First-principles data

According to rSCAN, Mo2N [R-3m] (at 8 GPa) has a N(E) within ~0.2 eV of E_F of 0.530 states/eV per atom and an average v_F of 4.184 10⁵ m/s.

According to DFT-PBEsol, HfZrZnAg [P4mm] has a stiffness matrix element C13 of 114.3 GPa, a stiffness matrix element C33 of 123.3 GPa, a stiffness matrix element C44 of 70.90 GPa, a direction-averaged Drude plasma frequency of 3.806 eV, an unscreened plasma energy in the basal plane of 4.125 eV and an unscreened plasma frequency along c of 3.071 eV.

At the DFT-HSE06 level, chalcopyrite AIS (+4.5% shear strain between [100] and [001]) shows an average nearest-neighbor distance of 2.497 Å, a min. Ag–1NN distance of 2.570 Å and a maximum first-shell bond length around silver of 2.596 Å.

At the DFT-PBEsol level, ZnInAlS₄ [I4̄] shows a theoretical minimum direct energy gap of 2.183 eV.

According to DFT (LDA), Co₂AlRu₃Cu₂ [I4mm] has a theoretical energy band gap of 0.0 eV.

According to DFT (LDA), MgTa₃C [Pm3̄m] has a lowest optical phonon frequency at Γ (imaginary shown as negative) of 96.03 cm⁻¹.

At the DFT-r2SCAN level, Cd2HgSnS4 [Pmm2] (on the lattice of Cd2HgZnS4) shows a lowest optical phonon frequency at Γ (imaginary shown as negative) of -75.44 cm⁻¹.

At the DFT-PBEsol level, SrZn₄Si₃ [P4/mmm] shows a stiffness matrix element C33 of 124.6 GPa, a stiffness matrix element C44 of 50.60 GPa, an isotropic Poisson ratio (VRH) of 0.294, an isotropic aggregate V_P of 4.987 km s⁻¹, a S-wave velocity of the polycrystalline material of 2.694 km s⁻¹ and an elastic Debye temperature θ_D of 343.6 K.

At the DFT (LDA) level, Cu10SnGe [C2/m] shows a volume per atom of 12 Å³ per atom.

According to OFR2, ScTaO₂ [R3m] (on the lattice of ScTaN2) has a N(E) within ~0.2 eV of E_F of 0.512 states/eV per atom and an average v_F of 2.843 10⁵ m/s.

According to DFT (LDA), Ti2VB2 [P4/mbm] has a heat of formation of -0.7 eV per atom.

At the DFT-PBEsol level, NbAgCo₄ [F4̄3m] shows a lowest optical phonon frequency at Γ (imaginary shown as negative) of 136.8 cm⁻¹.

According to DFT-PBEsol, BaCa4Bi2O2 [Pmm2] has a heat of formation of -1.8 eV per atom.

At the DFT-r2SCAN level, NbVRe₂ [Fm3̄m] shows a density of 14.24 g/cm³, an average nearest-neighbor distance of 2.694 Å, an a of 6.221 Å and an average distance from the Re site to its 8 nearest neighbors of 2.694 Å.

According to DFT-PBEsol, SrCO₃ (strontium carbonate) [R3m] (+1% uniaxial strain along [1-100]) (remark: without LO-TO splitting) has a highest phonon wavenumber at q = 0 (without LO–TO splitting) of 1426 cm⁻¹. Experimentally, unstrained SrCO3 (Pnma) has a highest zone-centre phonon of 1546 cm⁻¹ (298 K, Raman spectroscopy).

At the DFT-r2SCAN level, PbSi₂CGe₂ [P3m1] (+2% biaxial strain in the (11-20) plane) shows a volume per atom of 21 Å³ per atom.